Computed values

## LiRb₂TeI (No. 129)
r²SCAN results
calculated E_g: 2.72 eV

## In7Ta4F24 (P-1), no spin
r2SCAN+rVV10 results
ΔE_f: -2.83 eV atom⁻¹

## Cu₂BaS₂ (No. 139)
r2SCAN+rVV10, averaged at 300 K results
mean hole effective mass m_h*: 1.40 m_e

## defect chalcopyrite Ga₂CdTe₄
r2SCAN, of the electrons alone, at long wavelengths results
birefringence magnitude: 0.028
n: 2.950
expt.: refractive index 3 (spectroscopic ellipsometry)

## TcY₂Lu (No. 62)
a learned potential, quasi-harmonic to first order, on a structure that the potential relaxed and DFT didn't results
α_L (directional avg., 300 K, ML potential): 9.0 ppm/°C
linear thermal expansivity α averaged over 300–1000 K with a machine-learned force field: 9.2 ppm/°C
MLIP-predicted mode-averaged Gruneisen parameter at T = 300 K: 1.11
(∂P/∂T)_V at 300 K from a machine-learned interatomic potential: 1.72 MPa/K
a-axis CTE at 300 K (MLIP): 17.3 ppm/°C
coefficient of thermal expansion in the b direction at 300 K calculated with a machine learning interatomic potential: 12.6 ppm/°C

## SmSI (No. 166)
vdW-DF-cx results
remark: 4f moments left out
net magnetic moment μ: 0.00 μ_B/atom

## RhLiCs₂Br₆ (No. 164)
r2SCAN+rVV10 results
calculated E_g: 1.73 eV

## ZrKS₂ (No. 166)
r2SCAN+rVV10 results
ΔE_f: -1.78 eV atom⁻¹

## BaC₂O₂N₂ (No. 167)
HSE06 results
calculated E_g: 6.00 eV

## As₂Te₂Se (No. 166), temperature: 600, doping: 20
scattering in proportion to the density of states in r2SCAN results
n-type Seebeck coefficient S (n = 10²⁰ cm⁻³, T = 600 K, scattering rate ∝ DOS): -94 uV/K
Seebeck coefficient at 600 K and a hole concentration of 10²⁰ cm⁻³ (scattering rate proportional to the DOS): 80 uV/K

## ThPb₂S₄ (No. 122)
r2SCAN+rVV10 results
remark: without LO-TO splitting
highest Γ-point phonon frequency: 295 1/cm

## Lu(SeO3)F (P21/m)
HSE06, of the electrons alone, at long wavelengths results
birefringence magnitude: 0.209
n: 1.652